tetragonal NiCoSi2 (P4/mmm); DFT-PBEsol; density of electronic states g(E) within roughly 0.2 eV on either side of the Fermi level 0.518 states/eV per atom
B2 ruthenium aluminide; DFT (LDA); density of electronic states g(E) within roughly 0.2 eV on either side of the Fermi level 0.757 states/eV per atom; mean Fermi velocity ⟨v_F⟩ 5.791 10⁵ m/s
ordered W0.5Mo0.5Te2, nanosheet, biaxially strained in plane by +2%; DFT-PBEsol (remark: doubtful); density of electronic states g(E) within roughly 0.2 eV on either side of the Fermi level 0.175 states/eV per atom
SnW2S5Se, sheet; DFT-PBE; density of electronic states g(E) within roughly 0.2 eV on either side of the Fermi level 0.230 states/eV per atom
hexagonal ReSeTe (P-6m2); DFT-PBE; density of electronic states g(E) within roughly 0.2 eV on either side of the Fermi level 0.966 states/eV per atom
hexagonal VZrN2 (P-6m2); DFT-PBE; density of electronic states g(E) within roughly 0.2 eV on either side of the Fermi level 0.512 states/eV per atom
full-Heusler Co2MnGe; DFT-r2SCAN; density of electronic states g(E) within roughly 0.2 eV on either side of the Fermi level 0.317 states/eV per atom; mean Fermi velocity ⟨v_F⟩ 5.422 10⁵ m/s; electron spin polarization in an energy window around E_F 80.11 %; highest spin moment of any atom 3.173 μB; vs expt.: ordered moment = 3.25 μB (for Mn, XMCD)
Ni2Ge (P63/mmc), on the lattice of Ni2Si; DFT-PBEsol; density of electronic states g(E) within roughly 0.2 eV on either side of the Fermi level 0.544 states/eV per atom; highest spin moment of any atom 0.000 μB
hexagonal Ga2Ca (P6_3/mmc), biaxial ε_∥ = +1%, (0001) plane; DFT-r2SCAN; density of electronic states g(E) within roughly 0.2 eV on either side of the Fermi level 0.094 states/eV per atom; E_strained − E_unstrained 1.871 meV/atom; ⟨σ_∥⟩ (tension positive) 1.369 GPa
trigonal ordered Sn0.125Ge0.625Si0.25 (P3m1), ε_[0001] = -0.5%, uniaxial; RPBE; density of electronic states g(E) within roughly 0.2 eV on either side of the Fermi level 0.066 states/eV per atom
hexagonal PdCo (P6_3/mmc); DFT (LDA); density of electronic states g(E) within roughly 0.2 eV on either side of the Fermi level 1.006 states/eV per atom; mean Fermi velocity ⟨v_F⟩ 3.326 10⁵ m/s; electron spin polarization in an energy window around E_F -72.40 %; highest spin moment of any atom 1.844 μB; vs expt.: PdCo (alloy, Fm-3m): ordered moment = 2 μB (for Co, neutron diffuse scattering)
tetragonal SnNiSrH (P4/nmm), biaxial ε_∥ = -1.2%, (100) plane; DFT (LDA); density of electronic states g(E) within roughly 0.2 eV on either side of the Fermi level 0.352 states/eV per atom; E_strained − E_unstrained 1.874 meV/atom; ⟨σ_∥⟩ (tension positive) -1.295 GPa
rhombohedral Nb4Te3 (R-3m); DFT-r2SCAN; density of electronic states g(E) within roughly 0.2 eV on either side of the Fermi level 0.922 states/eV per atom
TaNiGe2 (I4/mmm); PW91; density of electronic states g(E) within roughly 0.2 eV on either side of the Fermi level 0.845 states/eV per atom; mean Fermi velocity ⟨v_F⟩ 2.716 10⁵ m/s
Li2NbSe2 (P-4m2), on the lattice of Li2CrSe2; DFT-PBEsol; density of electronic states g(E) within roughly 0.2 eV on either side of the Fermi level 1.046 states/eV per atom
zinc blende gallium bismuthide (F-43m), biaxial ε_∥ = -1%, (110) plane; DFT-PBE; density of electronic states g(E) within roughly 0.2 eV on either side of the Fermi level 0.126 states/eV per atom; E_strained − E_unstrained 1.415 meV/atom; ⟨σ_∥⟩ (tension positive) -0.662 GPa